GGA-PBE run on In3Ga2BN6 (Cm) finished: atomic volume = 12.7 Å³/atom
GGA-PBEsol run on TiSiC2 (P6_3mc), (0001) biaxial strain, ε = -1.5% finished: atomic volume = 11.4 Å³/atom
PET-MAD-S 1.6 (machine-learned potential) run on VTaN2 (P-6m2), (10-10) biaxial strain, ε = +1.2% finished: atomic volume = 9.9 Å³/atom
SevenNet-0 (machine-learned potential) run on GaIn2SbAs2 (P3m1), uniaxially strained by -0.8% along [0001] finished: atomic volume = 29.7 Å³/atom
GGA-PBEsol run on Al2Cu (I4/mmm), at 9 GPa finished: atomic volume = 13.3 Å³/atom; vs measured: Al2Cu (I4/mcm) at ambient pressure: volume 14.96 Å³/atom (diffraction)
GGA-PBE run on CrTiSr2O6 (P4/mmm) finished: atomic volume = 11.8 Å³/atom
PET-OMat-S (machine-learned potential) run on CoSe (P63/mmc), at 1.5 GPa finished: atomic volume = 14.5 Å³/atom; vs measured: CoSe (P63/mmc) at ambient pressure: volume 15.12 Å³/atom (diffraction)
GGA-PBEsol run on Al10WNb (P312) finished: atomic volume = 15.6 Å³/atom
r²SCAN run on TaWZr2Si4 (Pm) finished: atomic volume = 16.1 Å³/atom
GGA-PBEsol run on AuW (Pm-3m) finished: atomic volume = 16.3 Å³/atom
MACE-MPA-0 (machine-learned potential) run on gamma′-NiFe3N finished: atomic volume = 10.5 Å³/atom
optB86b-vdW run on perovskite-type Mn4C (Pm-3m), -2% biaxial strain in the (111) plane (remark: doubtful) finished: atomic volume = 10.3 Å³/atom
r²SCAN run on Ta6NbC7 (Immm), -0.5% biaxial strain in the (001) plane finished: atomic volume = 11.0 Å³/atom
r²SCAN run on zinc-blende ZnS (F-43m) finished: atomic volume = 19.6 Å³/atom; vs measured: volume 19.84 Å³/atom (diffraction)
GGA-PBEsol run on CsCl-type ZrCu, uniaxially strained by +1.6% along [110] finished: atomic volume = 16.8 Å³/atom
vdW-DF-cx run on Pt2PdNiGe4 (Pm) finished: atomic volume = 15.8 Å³/atom